DFT results

- ScTaPd6 (space group Cmmm, no. 65): optPBE-vdW (remark: doubtful: it includes the strain energy of another functional's geometry) relative energy vs. P4/mmm ordering 0.621 meV per atom
- MoRh3Al2 (space group P4/mmm), -0.75% uniaxial strain along [001]: GGA-PBEsol (remark: doubtful: the average over energy may be far from the value at the Fermi level itself, and can even change the other way) near-Fermi-level density of states (DOS, window half-width ≈ 0.2 eV) 0.361 states/eV per atom
- C20H12I2N4O4 (space group Cc, no. 9): r2SCAN+D3(BJ) cell volume per atom 11.5 Å³/atom
- Hf2TaZrS8 (space group P3m1, no. 156): vdW-DF-C09 cell volume per atom 20.4 Å³/atom
- Ba2IrAu (space group R3m, no. 160): revTPSS calculated VBM–CBM gap 0.00 eV
- chalcopyrite CdSnAs2, biaxially strained by +1.5% in the (110) plane: GGA-PBEsol unit-cell parameter a 6.121 Å, c-axis lattice parameter 12.19 Å, density ρ 5.542 g/cm3, average distance from each atom to its closest neighbor 2.637 Å, minimum first-shell coordination distance d_min of Cd 2.645 Å, distance from cadmium to the furthest atom in its first coordination sphere 2.660 Å; vs measured: unstrained CdSnAs2 (chalcopyrite, I-42d): a = 6.089, c = 11.925 Å (298 K), density = 5.72 g/cm³
- Pt4Cu3 (space group R3, no. 146): WC near-Fermi-level density of states (DOS, window half-width ≈ 0.2 eV) 0.815 states/eV per atom
- Ba4Cu2Au (space group P-1), P-1 order: HSE (remark: doubtful: it includes the strain energy of another functional's geometry) formation energy per atom -0.17 eV atom⁻¹
- H2InCl5 (space group P1): HSE06+D3 (remark: doubtful) hole effective mass (harmonic mean over directions) 2.564 m_e
- Zn2OCl2 (space group Fddd, no. 70), under uniaxial strain of +1% in the [001] direction: r2SCAN0 calculated Eg^dir 5.050 eV
- AlSeCl (space group Pmmn, no. 59), under 1 GPa: rev-vdW-DF2 cell volume per atom 21.0 Å³/atom
- Mo3Cd (space group Pm-3n, no. 223): GGA-PBEsol formation energy per atom 0.32 eV atom⁻¹
- Y3Sc3C2 (space group C2/m, no. 12), C2/m chemical order, 61% hetero-pairs: GGA-PBEsol cell volume per atom 21.7 Å³/atom
- Co5Al4 (space group I4/mmm, no. 139), biaxially strained by -1.5% in the (001) plane: GGA-PBEsol near-Fermi-level density of states (DOS, window half-width ≈ 0.2 eV) 1.137 states/eV per atom, spin polarization around the Fermi energy -43.08 %, largest local magnetic moment (spin contribution) 0.609 μB, magnetocrystalline anisotropy K per atom (K > 0 for an easy axis) -0.031 meV per atom, magnetocrystalline anisotropy energy density (positive for an easy axis) -0.433 MJ/m³, orbital moment m_orb of the most strongly magnetic element 0.032 μB
- Hf3Se4Te2 (space group C2/m, no. 12), under 2 GPa: LDA near-Fermi-level density of states (DOS, window half-width ≈ 0.2 eV) 0.167 states/eV per atom
- Ti2PdNi3Al2 (space group P3m1, no. 156), under uniaxial strain of +1% in the [1-100] direction: vdW-DF2 calculated VBM–CBM gap 0.00 eV
- wurtzite CdS (space group P63mc, no. 186): r²SCAN cell volume per atom 25.5 Å³/atom; vs measured: volume = 25.12 Å³/atom (diffraction)
- monoclinic BaBiO3 (space group C2/m, no. 12): r²SCAN cell volume per atom 16.6 Å³/atom; vs measured: volume = 16.42 Å³/atom (diffraction)
- rock salt LiCl: PET-OMat-S (machine-learned potential) cell volume per atom 17.0 Å³/atom; vs measured: volume = 17.00 Å³/atom (diffraction)
- SnSiO3 (space group Cmcm, no. 63): GGA-PBEsol optical extinction coefficient at a wavelength of 193 nm 1.077
- AgMnSnSe4 (space group Imma): HSE (remark: doubtful) formation energy per atom -0.47 eV atom⁻¹
- TiTe3 (space group P4/mmm, no. 123), biaxially strained by +2% in the (110) plane: BLYP net magnetic moment μ 0.46 μB per atom
- CsRb3Gd4Te8 (space group R-3m): MACE-MPA-0 (machine-learned potential) elastic modulus C44 14.64 GPa, Poisson's ratio (Voigt–Reuss–Hill average) 0.259, vL (polycrystal) 2.851 km/s, transverse sound velocity vt of the polycrystalline aggregate 1.626 km/s, Debye temperature from elastic constants 157.7 K
- HfZrPt2Pd4 (space group P4/mmm), +0.8% biaxial strain in the (110) plane: GGA-PBEsol ΔE vs. the undeformed cell 1.893 meV per atom, mean in-plane stress σ∥ (positive = tensile) 2.406 GPa